Ga2SSe2 (space group C2/m) by AM05 → calculated VBM–CBM gap 0.27 eV
NbMo3Co3 (space group P-6m2), -2.25% axial strain along [11-20] at fixed cross-section by r²SCAN → nearest-neighbor distance averaged over all atoms 2.437 Å, shortest center-to-vertex distance in the Nb coordination polyhedron 2.710 Å, maximum distance from Nb to its first-shell neighbors 2.992 Å
NbMoAl6 (space group P4/mmm), [001] axis strained uniaxially by -1.5% by WC → calculated VBM–CBM gap 0.00 eV
MgYNi4 (space group F-43m) by PET-OMat-S (machine-learned potential) → ΔH_f -0.40 eV/atom
CsAsH4 (space group C2) by DD-r2SCANH → calculated E_g (direct) 4.460 eV
scheelite-type CaMoO4 (space group I41/a), +1.6% biaxial strain in the (100) plane, other dimensions held by BEEF-vdW → effective mass of electrons 2.50 m_e
WS2 (space group P-6m2), biaxially strained by -0.75% in the (0001) plane by LC-ωPBE → calculated VBM–CBM gap 5.94 eV [measured: WS2 (P-6m2): optical gap = 2.01 eV (film, 1 layer, A exciton absorption peak)]
LiAgPbSe2 (space group P2/c) by BEEF-vdW → effective mass of electrons 0.36 m_e
TaRh (space group P4/mmm) by PET-OMat-S (machine-learned potential) → volume 15.9 Å3/atom
ZrTiIr4Cu2 (space group P4/mmm), biaxially strained by +2% in the (100) plane by r²SCAN → cell length c 14.94 Å, density 14.63 g/cm^3, nearest-neighbor distance averaged over all atoms 2.676 Å, shortest center-to-vertex distance in the Zr coordination polyhedron 2.739 Å, maximum distance from Zr to its first-shell neighbors 2.815 Å, (100) out-of-plane strain -2.141 %
Co2Cu3 (space group R-3m) by rVV10 → D(E) averaged from about 0.2 eV below to about 0.2 eV above E_F 0.556 states/eV per atom, spin polarisation near the Fermi level -41.32 %, largest local magnetic moment (spin contribution) 1.659 Bohr magnetons
Fe6BN2 (space group P-31m), external pressure of 15 GPa by PBEsol+SOC → magnetic moment 0.92 μB per atom
Sn2Pb2SeTe3 (space group Cmmm) by PET-OMAD-S (machine-learned potential) → bulk modulus B_0 40 GPa
FeAl5Cd (space group Ama2) by r²SCAN → calculated VBM–CBM gap 0.00 eV
YbLa2O4I (space group P4/mmm), +1% biaxial strain in the (001) plane by r²SCAN (remark: 4f levels left out) → strain energy per atom 2.168 meV per atom, mean in-plane stress (negative in compression) 1.928 GPa
Mg2CdZnS4 (space group P3m1), P3m1 ordered phase, 40% dissimilar pairs by SCAN+rVV10 (remark: doubtful: it includes the strain energy of another functional's geometry) → energy relative to the P3m1 ordering with 20% unlike pairs 1.060 meV per atom
cubic BaSi2, external pressure of 4.5 GPa by DFT-LDA → volume 22.8 Å3/atom [measured: BaSi2 (P-3m1) at ambient pressure: volume = 25.20 Å³/atom (diffraction)]
MnAu2Al (space group Pmmm) by HSE → magnetic moment 0.00 μB per atom [measured: MnAu2Al (L21, Fm-3m): saturation moment per atom = 1.05 μB (spontaneous magnetisation at 4.2 or 5 K)]
YSc2Au3 (space group P4/mmm) by LAK → reflectivity R(λ = 589 nm) 38.85 %, refractive index at 589 nm 1.567, k at 589 nm 1.913, refractive index at 193 nm 1.471, k at 193 nm 2.295
HfTi3Ge4 (space group Pmmm) by PET-MAD-S 1.6 (machine-learned potential) → ΔH_f -0.46 eV/atom
CoPO (space group P213) by r²SCAN → elastic stiffness coefficient c44 89.11 GPa, ν (Hill average) 0.239, longitudinal acoustic velocity (polycrystalline average) 7.747 km/s, isotropic aggregate V_S 4.539 km/s, elastic Debye temperature θ_D 685.1 K
Na2H4InO4Cl (space group P4/nmm) by GGA-PBEsol (remark: doubtful) → harmonic mean of the directional hole effective masses 5.872 m_e
SiSe2 (space group P63/mmc) by r2SCAN+D3(BJ) (remark: doubtful: it relaxed to a cell whose proportions differ from the given one's by over 8%) → D(E) averaged from about 0.2 eV below to about 0.2 eV above E_F 0.273 states/eV per atom, energy per atom referenced to the C2221 structure 397.5 meV per atom
Cs3VO2S2 (space group Imm2) by GGA-PBEsol → effective mass of electrons 1.71 m_e